{"compound": "K2Ga3", "space_group": "No. 139", "method": "DFT-HSE06", "computed E_gap [eV]": 0.72}
{"compound": "Sr2InSbO6", "space_group": "No. 225", "method": "DFT-HSE06", "computed E_gap [eV]": 3.20, "lab value": "Sr2InSbO6 (P21/c): optical gap = 4.0 eV (roughly, leaving aside a weak absorption at lower energies, at room temperature, by diffuse reflectance, on a powder)"}
{"compound": "Hf2VAl3", "space_group": "P63/mmc", "method": "DFT-r2SCAN", "computed E_gap [eV]": 0.00}
{"compound": "K4Np3PuSe8", "space_group": "No. 166", "method": "r2SCAN+rVV10", "computed E_gap [eV]": 0.40}